DFT results

Within PBE, rutile chromium dioxide in P4$_{2}$/mnm, No. 136 is found to have a DOS near E$_{F}$ (about ±0.4 eV) of 0.321 states/eV per atom, a spin polarization ratio near the Fermi energy of 99.08 % and a largest atomic spin magnetic moment of 2.108 Bohr magnetons.

A neutral S-site vacancy (VS) in lautite (CuAsS) (periodic cell with 24 atoms) was studied in r2SCAN, where its DOS near E$_{F}$ (about ±0.4 eV) equals 0.074 states/eV per atom.

monoclinic W$_{2}$Nb$_{2}$S$_{5}$Se$_{3}$ in Pm, No. 6 was studied in PBE+D3(BJ) (remark: doubtful: the average over energy may be far from the value at the Fermi level itself, and can even change the other way), where its DOS near E$_{F}$ (about ±0.4 eV) equals 0.373 states/eV per atom.

Within LDA, a Ni substitutional on Fe (NiFe) (next to 4 Fe and 4 Mn) in tetragonal Co$_{2}$Fe$_{3}$Mn$_{3}$ in P$\bar{4}$m2, No. 115 (16.7% Ni-doped) is found to have a DOS near E$_{F}$ (about ±0.4 eV) of 1.420 states/eV per atom, a spin polarization ratio near the Fermi energy of 7.58 %, a total magnetic moment per cell of 28.29 Bohr magnetons and a largest atomic spin magnetic moment of 2.407 Bohr magnetons.

A Li substitutional on Ag (LiAg) in tetragonal AgCr$_{2}$Te$_{4}$ in I4$_{1}$/amd, No. 141 (substituted fraction x = 1/4) was studied in PBEsol, where its DOS near E$_{F}$ (about ±0.4 eV) equals 0.335 states/eV per atom, its spin polarization ratio near the Fermi energy equals 40.50 %, its total magnetic moment per cell equals 21.89 Bohr magnetons and its largest atomic spin magnetic moment equals 2.910 Bohr magnetons.

tetragonal CoTa$_{2}$ in I4/mcm, No. 140 (biaxially strained by -1% in the (001) plane) was studied in PBE+SOC, where its DOS near E$_{F}$ (about ±0.4 eV) equals 0.914 states/eV per atom.

tetragonal NbHfSiGeO$_{8}$ in I$\bar{4}$m2, No. 119 was studied in PBE, where its DOS near E$_{F}$ (about ±0.4 eV) equals 0.324 states/eV per atom.

Within LDA, cubic TiZr$_{3}$C$_{4}$ in Pm$\bar{3}$m, No. 221 is found to have a DOS near E$_{F}$ (about ±0.4 eV) of 0.167 states/eV per atom.

cubic TlLi$_{3}$Te$_{3}$ in Pm$\bar{3}$m, No. 221 was studied in r2SCAN (remark: doubtful), where its DOS near E$_{F}$ (about ±0.4 eV) equals 0.338 states/eV per atom.

rhombohedral nickel sesquioxide (Ni$_{2}$O$_{3}$) in R$\bar{3}$c, No. 167 was studied in PBE, where its DOS near E$_{F}$ (about ±0.4 eV) equals 0.670 states/eV per atom, its spin polarization ratio near the Fermi energy equals 7.64 % and its largest atomic spin magnetic moment equals 0.403 Bohr magnetons.

A neutral Ir-on-Al antisite in Ir3Al in Pm-3m (32-atom cell) was studied in PBEsol, where its DOS near E$_{F}$ (about ±0.4 eV) equals 0.842 states/eV per atom.

Y substituting for Eu in EuF2 in Fm-3m (25% Y) was studied in LDA, where its DOS near E$_{F}$ (about ±0.4 eV) equals 0.255 states/eV per atom, its spin polarization ratio near the Fermi energy equals 46.09 %, its total magnetic moment per cell equals 21.62 Bohr magnetons and its largest atomic spin magnetic moment equals 6.857 Bohr magnetons.

Within r2SCAN, cubic Zn$_{3}$V in Pm$\bar{3}$m, No. 221 is found to have a DOS near E$_{F}$ (about ±0.4 eV) of 0.491 states/eV per atom.

Within LDA, Sb substituting for Te in TaMo3S6Te2 in P-6m2 (1 in 6) is found to have a DOS near E$_{F}$ (about ±0.4 eV) of 0.282 states/eV per atom.

A neutral Ge-site vacancy (VGe) (next to 4 Ge) in trigonal SnGe$_{4}$C in P3m1, No. 156 (periodic cell with 24 atoms) was studied in LDA, where its DOS near E$_{F}$ (about ±0.4 eV) equals 0.265 states/eV per atom.

Within PBE, the neutral H interstitial (H$_{\mathrm{i}}$) in delta-molybdenum mononitride in P6$_{3}$mc, No. 186 (periodic cell with 32 atoms) is found to have a DOS near E$_{F}$ (about ±0.4 eV) of 0.393 states/eV per atom.

Within PBE, alpha-Ti in P63/mmc is found to have a DOS near E$_{F}$ (about ±0.4 eV) of 1.262 states/eV per atom.

Within LDA, trigonal Si$_{2}$GeSn in P3m1, No. 156 is found to have a DOS near E$_{F}$ (about ±0.4 eV) of 0.106 states/eV per atom.

Within PBE, a P substitutional on Se (PSe) (site 1 of 2) in monoclinic Pt$_{2}$SSe$_{2}$Te in Pm, No. 6 (substituted fraction x = 1/8) is found to have a DOS near E$_{F}$ (about ±0.4 eV) of 0.287 states/eV per atom.

Within PBEsol, LiAuAsCl in Pmmn is found to have a DOS near E$_{F}$ (about ±0.4 eV) of 0.204 states/eV per atom.

Within PBEsol, a Pt substitutional on Au (PtAu) in eta-Sn$_{4}$Au in Ccce, No. 68 (16.7% Pt-doped) is found to have a DOS near E$_{F}$ (about ±0.4 eV) of 0.373 states/eV per atom.

A neutral Si-on-Ni antisite (site 1 of 2) in Ni2Si in Pnma (24-atom cell) was studied in vdW-DF-cx, where its DOS near E$_{F}$ (about ±0.4 eV) equals 0.409 states/eV per atom.

Within PBEsol, hexagonal MoTiS$_{4}$ in P$\bar{6}$m2, No. 187 (remark: doubtful) is found to have a DOS near E$_{F}$ (about ±0.4 eV) of 0.215 states/eV per atom.

A neutral Si-site vacancy (VSi) in trigonal Co$_{3}$Ti$_{3}$GeSi$_{2}$ in P31m, No. 157 (periodic cell with 27 atoms) was studied in PBE, where its DOS near E$_{F}$ (about ±0.4 eV) equals 0.743 states/eV per atom.

A Ni substitutional on Mn (NiMn) in AlB2-type manganese diboride (substituted fraction x = 1/8) was studied in PBE, where its DOS near E$_{F}$ (about ±0.4 eV) equals 0.348 states/eV per atom, its spin polarization ratio near the Fermi energy equals 24.77 %, its total magnetic moment per cell equals 2.973 Bohr magnetons and its largest atomic spin magnetic moment equals 2.368 Bohr magnetons.

CsCl-type TiFe was studied in PBEsol, where its DOS near E$_{F}$ (about ±0.4 eV) equals 0.402 states/eV per atom, its shear modulus (VRH average) equals 102.4 GPa, its Young's modulus (Voigt–Reuss–Hill average) equals 264.3 GPa, its single-crystal elastic constant C11 equals 418.8 GPa, its single-crystal elastic constant C12 equals 106.7 GPa and its single-crystal elastic constant C44 equals 76.72 GPa. Experimentally, it has a C11 of 310 GPa (B2 (CsCl type), ultrasonic resonance and velocity), a C12 of 86 GPa (B2 (CsCl type), ultrasonic resonance and velocity) and a C44 of 74.9 GPa (B2 (CsCl type), ultrasonic resonance and velocity).

Within PW91, Ru4Rh2CoNiAl8 in Cmmm is found to have a DOS near E$_{F}$ (about ±0.4 eV) of 0.426 states/eV per atom.

Within PBE, a neutral Hf-site vacancy (VHf) in rhombohedral Ti$_{3}$HfN$_{4}$ in R$\bar{3}$m, No. 166 (periodic cell with 32 atoms) is found to have a DOS near E$_{F}$ (about ±0.4 eV) of 0.363 states/eV per atom.

Within LAK, orthorhombic Ti$_{3}$NbO$_{8}$ in Cmmm, No. 65 is found to have a DOS near E$_{F}$ (about ±0.4 eV) of 0.498 states/eV per atom.

Within PBE, a neutral Al vacancy (4-fold site) in Ba5Al5Pb in P-6m2 (33-atom cell) is found to have a DOS near E$_{F}$ (about ±0.4 eV) of 0.504 states/eV per atom.

Within PBEsol, orthorhombic CoMnSi in Pnma, No. 62 is found to have a DOS near E$_{F}$ (about ±0.4 eV) of 0.736 states/eV per atom, a spin polarization ratio near the Fermi energy of -17.90 % and a largest atomic spin magnetic moment of 2.651 Bohr magnetons. In the lab, CoMnSi (Pnma) shows an ordered moment of 2.6 μB (for Mn, at 4.2 K, by neutron diffraction).

Ta substituting for Ti (3-fold site) in Ti3W3Al2C4 in P-3m1 (1 in 12) was studied in PBE, where its DOS near E$_{F}$ (about ±0.4 eV) equals 0.363 states/eV per atom.